{"formula": "Cu2GaO4Sc", "sg": "P-3m1, no. 164", "xc": "DFT (PBE)", "c33 [GPa]": 395.4, "c44 [GPa]": 24.08, "Poisson's ratio (Voigt–Reuss–Hill average)": 0.342, "longitudinal wave velocity of the polycrystalline aggregate [km/s]": 6.274, "transverse acoustic velocity vT in polycrystalline form [km/s]": 3.072, "θD from the mean sound velocity [K]": 445.1}
{"formula": "SnCdS2", "sg": "P4/mmm", "xc": "r2SCAN meta-GGA", "remark": "without LO-TO splitting", "maximum zone-center phonon frequency (no LO-TO splitting) [cm-1]": 191}
{"formula": "MnTe2O6", "sg": "P21/c", "xc": "PBE+U", "magnetic moment per atom [μB per atom]": 0.3}
{"formula": "MnFePtNi", "sg": "Pmmm", "case": "+1.5% uniaxial strain along [100]", "xc": "DFT-LDA", "density of states within about 0.2 eV of the Fermi energy [states/eV per atom]": 1.319, "spin polarisation near the Fermi level [%]": -5.94, "largest local magnetic moment (spin contribution) [μB]": 2.936}
{"formula": "Laves phase CsBi2", "sg": "Fd-3m", "case": "on the lattice of RbBi2", "xc": "r²SCAN+rVV10", "remark": "doubtful: the k-mesh, or the interpolation on it, may be too coarse", "density of states within about 0.2 eV of the Fermi energy [states/eV per atom]": 0.697}
{"formula": "AlInO3", "sg": "Imma, no. 74", "case": "biaxially strained by +2% in the (010) plane, cell otherwise fixed", "xc": "DFT (PBE)", "E_strain [meV per atom]": 11.34, "avg. in-plane stress (+ = tension) [GPa]": 8.866}
{"formula": "half-Heusler LuPtSb", "xc": "r2SCAN meta-GGA", "wavenumber of the lowest-lying optical phonon at the Brillouin zone centre (negative if imaginary) [cm-1]": 134.6}
{"formula": "tetragonal O3RuSr", "sg": "I4/mcm, no. 140", "experiment": "O3RuSr (orthorhombic distorted perovskite (GdFeO3 type), Pnma): saturation moment per atom 0.28 μB (high-field magnetization)", "xc": "RPBE", "magnetic moment per atom [μB per atom]": 0.4}
{"formula": "rock-salt InN", "case": "using the ScN cell parameters", "experiment": "InN (F-43m): highest zone-centre phonon 457 cm⁻¹ (film, Raman scattering)", "xc": "PET-OMat-S (machine-learned potential)", "remark": "without LO-TO splitting", "maximum zone-center phonon frequency (no LO-TO splitting) [cm-1]": 359}
{"formula": "GeIrPt", "sg": "F-43m, no. 216", "xc": "PET-OMat-S (machine-learned potential)", "ΔHf [eV atom⁻¹]": -0.3}
{"formula": "HfWAlC", "sg": "P-6m2", "case": "at 4 GPa", "xc": "DFT (PBEsol)", "density of states within about 0.2 eV of the Fermi energy [states/eV per atom]": 0.532}
{"formula": "CdMo2O8Zn", "sg": "P2, no. 3", "xc": "WC", "calculated Eg^dir [eV]": 2.055}
{"formula": "zinc-blende InP", "sg": "F-43m, no. 216", "case": "-3% axial strain in the [110] direction", "xc": "PET-OMat-S (machine-learned potential)", "wavenumber of the lowest-lying optical phonon at the Brillouin zone centre (negative if imaginary) [cm-1]": 286.4}
{"formula": "LiRh", "sg": "P-6m2", "experiment": "a = 2.649, c = 4.359 Å (LiRh type)", "xc": "DFT (PBEsol)", "unit-cell edge length a [angstrom]": 2.636, "c lattice constant [angstrom]": 4.355, "density ρ [g cm⁻³]": 6.963, "average nearest-neighbour interatomic distance [angstrom]": 2.636, "distance from rhodium to the closest atom in its first coordination shell [angstrom]": 2.636, "distance from Rh to its farthest first-shell neighbor [angstrom]": 2.656}
{"formula": "Cu3Ir3V2", "sg": "P-4m2, no. 115", "case": "P = 20 GPa", "xc": "PET-OMat-S (machine-learned potential)", "mean atomic volume [Å³ per atom]": 12}
{"formula": "ordered W0.4Mo0.6N", "sg": "P-6m2, no. 187", "case": "uniaxial ε_[0001] = +2.4%, ε⊥ = 0", "xc": "DFT (PBE)", "uniaxial normal stress (compression negative) [GPa]": 15.40}